GaAlAu4Mg2Ca2 (C222) was studied in PET-OMat-S (machine-learned potential), where its lowest optical phonon frequency at Γ (imaginary shown as negative) equals 39.26 cm⁻¹. Within DFT-PBEsol, Ga2Al3As3Sb2 (Imm2) is found to have an electron effective mass of 0.08 m0. Ta5NbN6 (I4/mmm) was studied in DFT-PBEsol, where its K0 equals 291 GPa. Within AK13, Al2B3N5 (I-4m2) (-2% biaxial strain in the (100) plane) is found to have a calculated band-gap energy of 3.40 eV. PtMo (P4/nmm) was studied in MS-PBEl, where its average DOS within approximately ±0.2 eV of the Fermi level equals 0.572 states/eV per atom and its average electron speed at the Fermi level equals 5.655 10⁵ m/s. SrPtAs2O8 (C2/m) was studied in SevenNet-l3i5+D3(BJ) (machine-learned potential), where its heat of formation equals -1.41 eV per atom. Within DFT-PBEsol, CGe7 (P3m1) is found to have a heat of formation of 0.34 eV per atom. Ti2CuAl3 (R-3m) (+2.25% biaxial strain in the (11-20) plane) was studied in DFT-r2SCAN, where its net magnetic moment μ equals 0.31 μB per atom. tetragonal WCaO4 (+2.25% shear strain between [110] and [001]) was studied in DFT-PBEsol (remark: without LO-TO splitting), where its highest phonon wavenumber at q = 0 (without LO–TO splitting) equals 906 cm⁻¹. When unstrained WCaO4 (I41/a) is measured, the highest zone-centre phonon is 910 cm⁻¹ (spontaneous Raman). Ga2Ge2O7 (C2/m) was studied in r²SCAN+D3(BJ), where its mean atomic volume equals 11.2 Å³ per atom. Within DFT-PBEsol, Zn2HgMgTe3Se (Cm) is found to have a K0 of 46 GPa. α-CF4 (C2/c) was studied in r²SCAN+D3(BJ) (remark: without LO-TO splitting), where its highest phonon wavenumber at q = 0 (without LO–TO splitting) equals 1290 cm⁻¹. Within r²SCAN+rVV10, Mg5SrAs4 (P-3m1) is found to have an electron effective mass of 0.40 m0. AlSc6N7 (Immm) was studied in DFT-PBEsol, where its G_VRH equals 162.8 GPa, its aggregate Young's modulus Y (VRH) equals 390.5 GPa, its ν_VRH equals 0.199, its longitudinal sound velocity vl (polycrystalline) equals 9.989 km s⁻¹, its shear sound speed (polycrystalline) equals 6.122 km s⁻¹ and its Debye temperature from elastic constants equals 910.9 K. Sn3Rh3Zr3Li2Na (Imm2) (at 6 GPa) was studied in DFT-HSE06, where its mean atomic volume equals 16.3 Å³ per atom. rock-salt GeSe was studied in DFT (LDA), where its mean atomic volume equals 20.9 Å³ per atom. Experimentally, GeSe (Pnma) has a volume of 22.91 Å³/atom (diffraction). Within PET-OMAD-S (machine-learned potential), Ag2PbSiS3Se (P1) is found to have a mean atomic volume of 22.0 Å³ per atom. Within PET-MAD-S 1.6 (machine-learned potential), Zn3CdSeS3 (Amm2) is found to have a Debye temperature from elastic constants of 286.6 K. Within DFT-r2SCAN, δ-Al3Ni2 (P-3m1) (+1.5% shear strain between [0001] and [11-20]) is found to have an average DOS within approximately ±0.2 eV of the Fermi level of 0.234 states/eV per atom, a strain energy per atom of 0.919 meV/atom and a shear stress σs of 1.484 GPa. AlZn2MgCa (I-4m2) (+0.75% biaxial strain in the (001) plane) was studied in DFT (LDA), where its calculated band-gap energy equals 0.00 eV. Within rSCAN, Ca2NH (R-3m) is found to have a calculated band-gap energy of 2.29 eV. ReVP2 (P-3m1) was studied in DFT-r2SCAN, where its mean atomic volume equals 13.5 Å³ per atom. AlCuNiPd (I-4m2) was studied in DFT-HSE06, where its mean atomic volume equals 12.6 Å³ per atom. Within DFT-PBEsol, AlZn2Sr2 (Immm) is found to have a unit-cell parameter a of 4.487 Å, a lattice constant b of 5.721 Å, a unit cell dimension c of 9.919 Å, a volumetric mass density of 4.343 g/cm3 and a nearest-neighbor distance averaged over all atoms of 2.900 Å.